Compound  Symmetry  Case  experiment  Theory  Volume per atom [Å^3/atom]
CaC2-type lanthanum carbide  -  -  volume 16.95 Å³/atom (diffraction)  r2SCAN-L  16.9
Ni3Sb  #194  -  Ni3Sb (Pmmn): volume 13.02 Å³/atom (diffraction)  PET-OMat-S (machine-learned potential)  12.9
IrSiP  Pmn21  -  -  PET-OMAD-S (machine-learned potential)  14.9
Ca2Sn4Se3S3  P2/c  2 + 2 superlattice  -  PET-MAD-S 1.6 (machine-learned potential)  25.9
Cu5InPbPt5  #25  superlattice period 2 + 2  -  DFT (r2SCAN)  14.9
MgZnC2N4  R-3m  2 + 2 superlattice  -  PET-OMAD-S (machine-learned potential)  10.7
β-cristobalite SiO2  I-42d  -  SiO2 (P3221): volume 12.55 Å³/atom (diffraction)  DFT (r2SCAN)  15.0
Mg2SnSiN4  Pm  2 + 2 superlattice  -  DFT (PBEsol)  12.3
SSeZr4  #12  -  -  DFT (r2SCAN)  21.2
AuAlZn  P4/mmm  4 + 4 superlattice  -  SevenNet-0 (machine-learned potential)  18.8
Hf3GeN  Cmcm  -  -  PET-OMat-S (machine-learned potential)  16.3
NiAs-type AlP  P63/mmc  -  -  LAK  15.9
Co3Nb2Ru  #166  -  -  PET-OMat-S (machine-learned potential)  13.4
AuBaMg2Zn  #107  -  -  hybrid DFT (HSE06)  26.1
CuIrZr4  #123  -  -  DFT (r2SCAN)  19.5
hafnium zirconate (HfZrO4)  #6  superlattice period 1 + 1  -  DFT (r2SCAN)  11.3